Calculated properties

CsRbSrCaAs2 (Pmm2) | SOGGA (remark: doubtful) | ε∞ (isotropic average) 6.302 | long-wavelength index of refraction (isotropic average) 2.510
tetragonal BaWO4 | PBEsol | ε∞ (isotropic average) 3.548 | long-wavelength index of refraction (isotropic average) 1.883 | optical birefringence (extraordinary minus ordinary) 0.003 [observed: refractive index 1.84 (tetragonal, at 1064 nm)]
rhombohedral KNbO3 | BLYP | ε∞ (isotropic average) 5.318 | long-wavelength index of refraction (isotropic average) 2.306 | optical birefringence (extraordinary minus ordinary) -0.114 [observed: KNbO3 (Amm2): electronic permittivity 4.5 (single crystal, at 1060 nm, square of refractive index at 1.06 um), refractive index 2.33 (at 633 nm); KNbO3 (orthorhombic, Amm2): size of the birefringence 0.1789 (single crystal, at 532 nm)]
CdLuNO (Pmma), constrained to the MgLuNO lattice | PBEsol (remark: doubtful) | ε∞ (isotropic average) 6.192 | long-wavelength index of refraction (isotropic average) 2.488
K3AlP2 (Ibam) | PBEsol (remark: doubtful) | ε∞ (isotropic average) 6.015 | long-wavelength index of refraction (isotropic average) 2.453
SrZnCdF6 (P312), biaxially strained by +2% in the (0001) plane, cell otherwise fixed | r2SCAN+D4 | ε∞ (isotropic average) 2.184 | long-wavelength index of refraction (isotropic average) 1.478 | optical birefringence (extraordinary minus ordinary) -0.045
Ba2ZrSnO6 (Fm-3m) | r²SCAN | ε∞ (isotropic average) 4.275 | long-wavelength index of refraction (isotropic average) 2.068 | optical birefringence (extraordinary minus ordinary) 0.000
SnGe4O9 (C2) | r²SCAN | ε∞ (isotropic average) 3.731 | long-wavelength index of refraction (isotropic average) 1.932
K2GeSeTe (P2_1/m) | r²SCAN | ε∞ (isotropic average) 5.645 | long-wavelength index of refraction (isotropic average) 2.376
cubic BN | r2SCAN+D3(BJ) | ε∞ (isotropic average) 4.447 | long-wavelength index of refraction (isotropic average) 2.109 | optical birefringence (extraordinary minus ordinary) 0.000 [observed: electronic permittivity 4.5 (cubic, 300 K), refractive index 2.1 (zinc blende, 300 K, infrared); BN (hexagonal layered (hBN), P63/mmc): size of the birefringence 0.9 (single crystal, at 250 nm, optically negative, imaging spectroscopic ellipsometry)]
Mg4GeSe4S (Cm) | PBEsol | ε∞ (isotropic average) 10.89 | long-wavelength index of refraction (isotropic average) 3.300
Ca6Se3Te2S (C2/m) | PBEsol | ε∞ (isotropic average) 6.136 | long-wavelength index of refraction (isotropic average) 2.477
CuAl2S3Br (Cm) | r2SCAN+D3(BJ) | ε∞ (isotropic average) 4.822 | long-wavelength index of refraction (isotropic average) 2.196
ZnCdP4 (Pc), under +3% shear between [010] and [001] | r2SCAN+D4 | ε∞ (isotropic average) 8.968 | long-wavelength index of refraction (isotropic average) 2.995
Sr5S4Te (I4/m) | PBEsol | ε∞ (isotropic average) 5.163 | long-wavelength index of refraction (isotropic average) 2.272 | optical birefringence (extraordinary minus ordinary) 0.000
Cu2GaAlSeS3 (P1) | PBEsol (remark: doubtful) | ε∞ (isotropic average) 8.248 | long-wavelength index of refraction (isotropic average) 2.872
SiS2 (Fdd2) | r²SCAN | ε∞ (isotropic average) 3.977 | long-wavelength index of refraction (isotropic average) 1.994
Cu3YAl2O6 (C2/m) | PBEsol | ε∞ (isotropic average) 5.621 | long-wavelength index of refraction (isotropic average) 2.371
cubic perovskite BaZrS3 | LDA (remark: doubtful) | ε∞ (isotropic average) 12.18 | long-wavelength index of refraction (isotropic average) 3.490
SnPbSi2O8 (P2/m) | PBEsol (remark: doubtful) | ε∞ (isotropic average) 4.991 | long-wavelength index of refraction (isotropic average) 2.234
CaBiAsO6 (P312), biaxially strained by +0.5% in the (11-20) plane | SG4 | ε∞ (isotropic average) 4.242 | long-wavelength index of refraction (isotropic average) 2.060
CsBaBr3 (R-3c) | PBEsol | ε∞ (isotropic average) 2.856 | long-wavelength index of refraction (isotropic average) 1.690 | optical birefringence (extraordinary minus ordinary) -0.032
NaNbO2 (R3m) | r²SCAN | ε∞ (isotropic average) 7.663 | long-wavelength index of refraction (isotropic average) 2.768
Sr3CaO4 (P-43m) | r2SCAN+D4 | ε∞ (isotropic average) 3.151 | long-wavelength index of refraction (isotropic average) 1.775 | optical birefringence (extraordinary minus ordinary) 0.000